DFT results

When L12 MgAg3 in Pm-3m (+1.5% biaxial strain in the (001) plane) is calculated with WC, the density of states N(E) averaged over approximately EF ± 0.2 eV is 0.289 states/eV per atom and the average Fermi velocity is 12.14 10⁵ m/s.
We ran r²SCANh on NiNaO2 in P-1, #2 (on the lattice of NaMnO2) and found that its calculated E_gap is 1.71 eV.
When ZnCr2O4 in I41/amd (+0.75% biaxial strain in the (001) plane) is calculated with rigid-ion Morse (force field) (remark: doubtful), the E_strain is 0.895 meV per atom and the mean biaxial stress (tension positive) is 1.819 GPa.
When Fe4Ru in Fmmm, #69 is calculated with MACE-MPA-0 (machine-learned potential), the ΔEf is 0.11 eV per atom.
When TaScO4 in P-4m2, #115 (at 2.5 GPa) is calculated with PET-OMAD-S+D3(BJ) (machine-learned potential), the average volume per atom is 10.1 Å3/atom.
We ran LDA on B2NP in R3m, #160 (+2% biaxial strain in the (0001) plane, other dimensions held) and found that its calculated minimum direct band gap is 1.312 eV.
When NiCu2O2F in P-3m1, #164 is calculated with PBE+U, the net magnetic moment μ is 0.17 μ_B/atom.
When Mn2ZnS3 in Immm (+3% uniaxial strain along [001]) is calculated with GGA-PBEsol (remark: not the ground state), the d_max from S to its first coordination shell is 2.528 angstrom and the mean transverse normal strain is -0.630 %.
We ran rev-vdW-DF2 on HfZrSi2O8 in Amm2 and found that its effective mass of electrons is 0.39 m_0.
We ran SevenNet-l3i5 (machine-learned potential) on FeTa2Mn in P4/mmm, #123 and found that its frequency of the lowest Γ-point optical mode (negative values denote imaginary frequencies) is 71.45 cm-1.
We ran GGA-PBE on Co3HfB2 in P6/mmm, #191 and found that its average volume per atom is 10.2 Å3/atom. As measured, it has a volume of 10.27 Å³/atom (diffraction).
We ran GGA-PBEsol on Na2H2OTe in Pm, #6 (-2% uniaxial strain along [010]) and found that its lattice parameter along the a axis is 4.582 angstrom, its cell parameter along the b axis is 4.589 angstrom, its lattice constant c is 4.987 angstrom, its mass per unit volume is 3.034 g/cm3, its average distance from each atom to its closest neighbor is 1.661 angstrom and its shortest Na–neighbor distance in the first coordination shell is 2.315 angstrom.